rock-salt RbBr / HSEsol / average volume per atom: 40.1 Å3/atom [experimental value: volume = 40.65 Å³/atom (diffraction)]
SrB4O7 (Pmn21, No. 31) / PET-OMat (a learned potential that was trained on PBE), at its own relaxed structure and not DFT's / average volume per atom: 8.6 Å3/atom [experimental value: volume = 8.37 Å³/atom (diffraction)]
HgBaSe2 (Pmc21, No. 26) / r2SCAN+D3 / formation energy: -1.37 eV atom⁻¹
FeHoO3 (Pnma, No. 62) / r2SCAN+D3 / average volume per atom: 11.0 Å3/atom [experimental value: volume = 11.22 Å³/atom (diffraction)]
orthorhombic BaI2 (Pnma) / optB86b-vdW / average volume per atom: 41.2 Å3/atom [experimental value: volume = 42.18 Å³/atom (diffraction)]
CrF2 (P21/c) / r2SCAN / calculated minimum direct band gap: 1.54 eV
cuprostibite (Cu2Sb) / r2SCAN / a-axis lattice constant: 3.999 angstrom / lattice parameter c: 6.057 angstrom [experimental value: a = 3.99, c = 6.09 Å (Cu2Sb type)]
RhAs3 (Im-3) / PBE / formation energy: -0.44 eV atom⁻¹
KF (Fm-3m) / r2SCAN0 / highest vibrational frequency at Γ including longitudinal-transverse optical splitting: 331 cm^-1 / longitudinal-optical (LO) phonon frequency at the Brillouin zone center: 331 cm^-1 [experimental value: zone-centre LO phonon = 326 cm⁻¹ (cubic)]
Fe2Ca3Si3O12 (Ia-3d, No. 230) / HSE06 / average volume per atom: 11.0 Å3/atom [experimental value: volume = 10.97 Å³/atom (293 K, diffraction)]
Sr4V2O4(Se2O5)(SeO3)4 (Fdd2) / PBE+U / formation energy: -2.04 eV atom⁻¹
zircon-type ScPO4 (I41/amd) / HSE06+D3 / highest vibrational frequency at Γ including longitudinal-transverse optical splitting: 1240 cm^-1
orthorhombic perovskite OsNaO3 / revTPSS (remark: in its own antiferromagnetic order) / net spin moment: 0.00 μB/atom
zinc-blende GaAs (F-43m) / r2SCAN / average volume per atom: 22.8 Å3/atom [experimental value: volume = 22.59 Å³/atom (diffraction)]
α-Cd3P2 (P42/nmc, No. 137) / r2SCAN / formation energy: -0.15 eV atom⁻¹ [experimental value: formation enthalpy = -113 kJ/mol, or -0.23425 eV/atom (298 K)]
ScNi2 (Fd-3m) / LDA / average volume per atom: 12.7 Å3/atom [experimental value: volume = 13.84 Å³/atom (diffraction)]
dimorphite (As4S3) (Pnma) / r2SCAN0 / elastic stiffness coefficient c33: 7.6 GPa / elastic stiffness coefficient c44: 4.1 GPa / elastic stiffness coefficient c66: 3.5 GPa
Sn3MgCs2Se8 (P212121, No. 19) / optB86b-vdW / average volume per atom: 33.1 Å3/atom [experimental value: volume = 33.29 Å³/atom (293 K, diffraction)]
Ca5P3O12F (P63/m, No. 176) / AM05 / a-axis lattice constant: 9.395 angstrom / lattice parameter c: 6.853 angstrom [experimental value: a = 9.368, c = 6.89 Å (apatite, natural green apatite, 0.57 wt% CO2, minor rare earths)]
ReK2H9 (P-62m, No. 189) / BLYP / average volume per atom: 13.1 Å3/atom [experimental value: volume = 12.30 Å³/atom (diffraction)]
tetragonal CsAuCl3 perovskite (I4/mmm), on the r2SCAN+rVV10 structure / G0W0 from HSE06 / calculated energy gap: 1.43 eV
USi3 (Pm-3m) / optB88-vdW / formation energy: -0.26 eV atom⁻¹ [experimental value: formation enthalpy = -132.2 kJ/mol (direct-reaction calorimetry)]
Co2B (I4/mcm, No. 140) / BEEF-vdW / net spin moment: 0.78 μB/atom [experimental value: saturation moment per atom = 0.507 μB (printed per 3d atom)]
thenardite-type Cd2SiO4 / B3LYP / shear modulus (isotropic average): 42.6 GPa / E_iso: 114 GPa / polycrystalline Poisson's ratio ν: 0.334 / elastic stiffness coefficient c11: 164 GPa / elastic stiffness coefficient c12: 54.1 GPa / elastic stiffness coefficient c13: 129 GPa